Computed values

- vacancy-ordered double perovskite Br6Cs2Hf (Fm-3m): GGA-PBEsol theoretical bandgap 3.2 eV
- cooperite (PtS), -1.6% biaxial strain in the (110) plane: HSE theoretical bandgap 1.8 eV; vs expt.: PtS (tetragonal, B17, P42/mmc): band gap = 0.64 eV (polycrystal, thermal gap, p-type)
- Hf2NbS12V5 (P1), +3.6% biaxial strain in the (001) plane: HSE theoretical bandgap 1.3 eV
- LaLu3N2Se2F2 (Cm), +1% biaxial strain in the (010) plane: r²SCAN theoretical bandgap 1.9 eV
- Ga2Te5 (Cmc21): HSE06+D3(BJ) theoretical bandgap 1.1 eV; vs expt.: Ga2Te5 (I4/m): smallest direct gap = 1.36 eV (film, optical absorption corrected for scattering)
- B2NP (P-4m2), -1.5% biaxial strain in the (110) plane: r2SCAN+D3(BJ) theoretical bandgap 1.3 eV
- Ta3CuAl2 (Pm): HSE theoretical bandgap 0.0 eV
- orthorhombic N2SiZn (Pna21), -1% biaxial strain in the (001) plane: HISS theoretical bandgap 6.0 eV
- V2MoW (Pmmm): GGA-PBEsol theoretical bandgap 0.0 eV
- Ga2GeS (I-42d): BEEF-vdW theoretical bandgap 0.3 eV
- H6IrK2Na (Fm-3m): GW (G₀W₀@HSE06) theoretical bandgap 4.9 eV
- BeS2Zn (I-42d): HSE theoretical bandgap 4.2 eV
- Br3CsPd (C2/m): HSE theoretical bandgap 2.7 eV
- NaScCdCl6 (P3): DD-RSH-CAM theoretical bandgap 5.5 eV
- Mg2O7SrTi2 (Imm2), at 4 GPa: DD-r2SCANH+SOC theoretical bandgap 4.4 eV
- ordered AlAs0.5Sb0.5 (P3m1), +1% biaxial strain in the (0001) plane, other dimensions held: PBE0 theoretical bandgap 1.5 eV
- InPdY (P-62m): DFT-LDA theoretical bandgap 0.0 eV
- ordered Mg0.5Hg0.5S (P3m1): r²SCAN theoretical bandgap 0.9 eV
- RuSi2 (P4/mmm): PBEsol+DMFT theoretical bandgap 0.0 eV
- ordered Ga0.2Al0.8P (I-4m2), on the lattice of GaAl4As5: HSE theoretical bandgap 2.5 eV
- half-Heusler MgPtSb (F-43m), +1% biaxial strain in the (110) plane, other dimensions held: GGA-PBEsol theoretical bandgap 0.0 eV
- KAgZn3O4 (Cm): evGW0@r2SCAN theoretical bandgap 1.7 eV
- F4Sn (I-43m), at 6 GPa: PBEsol0 theoretical bandgap 4.4 eV
- CdHg2STe2 (Cm), on the lattice of Hg2ZnSTe2: GGA-PBEsol theoretical bandgap 0.0 eV
- ordered Al0.5Ga0.5SbO4 (P2), -0.5% biaxial strain in the (001) plane: DD-r2SCANH theoretical bandgap 5.0 eV
- ordered ZnGePSb0.5As0.5 (P1): r²SCAN theoretical bandgap 0.8 eV
- Ga4Mn (Im-3m): GGA-PBEsol theoretical bandgap 0.0 eV; vs expt.: band gap = 0 eV (a metal, no gap)
- InMgScSi (Pmmm): HSE theoretical bandgap 0.0 eV
- LaNiCu2 (R3m): SCAN theoretical bandgap 0.0 eV
- ordered V3W0.5Mo0.5 (P4/mmm): HSE theoretical bandgap 0.0 eV
- N2SiSr (I-42d): mBEEF theoretical bandgap 4.0 eV; vs expt.: N2SiSr (P21/c): optical gap = 4.2 eV (roughly, at an unstated temperature)
- TaWAl (Fmm2): GGA-PBEsol theoretical bandgap 0.0 eV